DFT results

Task: estimate the HISS+SOC result for ZrWIr6 (P-6m2).
Answer: volume 15 Å³/atom

Task: estimate the DFT (PBEsol) result for FePd<sub>3</sub> (R-3m).
Answer: volume 14 Å³/atom

Task: estimate the DFT (PBEsol) result for Co<sub>2</sub>NbSi<sub>2</sub> (I4/mmm).
Answer: volume 12 Å³/atom

Q: What does r2SCAN-L give for BaAg<sub>3</sub>Ga (I4mm)?
A: The volume is 25 Å³/atom.

Task: estimate the rev-vdW-DF2 result for LaAl2Ge2 (P-3m1).
Answer: volume 23 Å³/atom
As measured, it has a volume of 22.43 Å³/atom (diffraction).

Task: estimate the MEAM (force field) result for Fe<sub>3</sub>CoMn<sub>2</sub> (P4/mmm) (pressure: 2.5 GPa).
Answer: volume 12 Å³/atom

Q: What does DFT (PBEsol) give for Ga<sub>3</sub>P<sub>2</sub>As (P3m1) (-3% isotropic strain within the (0001) plane)?
A: The volume is 20 Å³/atom.

Q: What does PET-OMat-S (machine-learned potential) give for Cd<sub>4</sub>SnTe<sub>5</sub> (I4/mmm)?
A: The volume is 30 Å³/atom.